DFT results

When PtNi3Ge2Si2 [Pm] (-1.5% biaxial strain in the (001) plane) is calculated with PBE, the density of states within about 0.2 eV of the Fermi level is 0.355 states/eV per atom, the energy relative to the unstrained cell is 4.132 meV/atom and the mean in-plane stress, positive in tension is -3.247 GPa.
We ran PBEsol on ordered In₀.₇₅Ga₀.₂₅P [Amm2] (+1.5% equibiaxial strain in (001), other strain components zero) and found that its hole mass (harmonic mean over directions) is 0.120 m_e, its energy relative to the unstrained cell is 4.915 meV/atom and its mean in-plane stress, positive in tension is 2.175 GPa.
When Cu2O [Pn-3m] (+2.4% biaxial strain in the (110) plane, other dimensions held) is calculated with PBEsol, the mean distance to the nearest neighbour is 1.862 Å, the shortest distance from O to its first shell of neighbours is 1.860 Å and the longest distance from O to its first shell of neighbours is 1.864 Å.
When rock-salt tin monosulfide [Fm3̄m] is calculated with PBEsol, the volume is 24 Å³ per atom. Experimentally, it has a volume of 24.39 Å³/atom (diffraction).
We ran r²SCAN on Mg₄O₈SiTi [P3m1] and found that its volume is 11 Å³ per atom.
When Ge₅Si₇ [Pmm2] is calculated with GFN1-xTB (tight binding), the shear modulus (Hill average) is 40.07 GPa and the Young's modulus (Hill average) is 102.7 GPa.
We ran MACE-MPA-0 (machine-learned potential) on Hf2GeSiO8 [Cmm2] and found that its shear modulus (Hill average) is 118.1 GPa, its Young's modulus (Hill average) is 297.8 GPa, its Poisson's ratio (Hill average) is 0.261, its longitudinal speed of sound in a polycrystal is 6.915 km/s, its transverse speed of sound in a polycrystal is 3.930 km/s and its elastic Debye temperature is 592.1 K.
We ran SevenNet-0 (machine-learned potential) on Cr₃MoO₈ [Cmmm] (at 3 GPa) and found that its volume is 10 Å³ per atom.